DFT results

Formula & Space group & Case & Method & Result & measured \\
\hline
α-cristobalite germanium dioxide & - & under biaxial strain of +2% in the (110) plane & PBE0 & calculated min. direct gap 6.200 eV & unstrained GeO2 (rutile, P42/mnm): band gap = 4.6 eV (single crystal, spectroscopic ellipsometry) \\
Al3As2Sb & I-4m2 & - & hybrid DFT (HSE06) & calculated min. direct gap 1.899 eV; hole effective mass m$_h$* harmonically averaged over directions 0.242 mₑ; polycrystalline shear modulus in the Voigt-Reuss-Hill approximation 39.85 GPa; Young's modulus (Voigt–Reuss–Hill average) 99.77 GPa; c$_{11}$ 126.9 GPa; c$_{12}$ 24.50 GPa & - \\